DFT results

With DFT-r2SCAN, we obtain for monoclinic Al6N5P in Cm, no. 8 a theoretical VBM–CBM gap of 1.05 eV.
Calculations on tetragonal Sn2HgN2 (tin mercury nitride) in P4mm, no. 99 with DFT-PBEsol yield a theoretical VBM–CBM gap of 0.00 eV.
Calculations on tetragonal AlPO4 (aluminum phosphate) in I-4, no. 82 with GW (G0W0@PBE) yield a theoretical VBM–CBM gap of 8.95 eV. When AlPO4 (phase not stated) is measured, the optical gap is 8.1 eV.
With DFT-r2SCAN, we obtain for orthorhombic KLaTi2O6 (potassium lanthanum titanium oxide) in Amm2, no. 38 a theoretical VBM–CBM gap of 2.51 eV.
With revPBE, we obtain for bcc iron a theoretical VBM–CBM gap of 0.00 eV. When it is measured, the band gap is 0 eV (a metal, no gap).
With GW (G0W0@PBE), we obtain for monoclinic BaPbZr2O6 (barium lead zirconium oxide) in Cm, no. 8 a theoretical VBM–CBM gap of 4.52 eV.
With HSE06@PBE, we obtain for cubic Ca3NAs (on the lattice of Ca3NP) a theoretical VBM–CBM gap of 1.76 eV.
Calculations on Co4Ag3Al7 in P3m1 (on the lattice of Co4Cu3Al7) with DFT-PBE yield a theoretical VBM–CBM gap of 0.00 eV.
Calculations on trigonal HfTe2 (hafnium ditelluride) in P-3m1, no. 164 (at 2 GPa) with DFT (LDA) yield a theoretical VBM–CBM gap of 0.00 eV.
Calculations on K2TaNbO6 in P4/mmm (+0.5% biaxial strain in the (110) plane) with DFT-PBEsol yield a theoretical VBM–CBM gap of 1.55 eV. Experimentally, unstrained KTa0.5Nb0.5O3 (alloy) has a band gap of 3.6 eV.
Calculations on tetragonal MgO (magnesium oxide) in P42/mnm, no. 136 (-2% uniaxial strain along [001]) with LAK yield a theoretical VBM–CBM gap of 4.32 eV. When unstrained MgO (rock salt, Fm-3m) is measured, the band gap is 7.7 eV.
Calculations on orthorhombic InGaPAs in Pmm2, no. 25 (+0.75% biaxial strain in the (001) plane) with MS2 yield a theoretical VBM–CBM gap of 0.45 eV.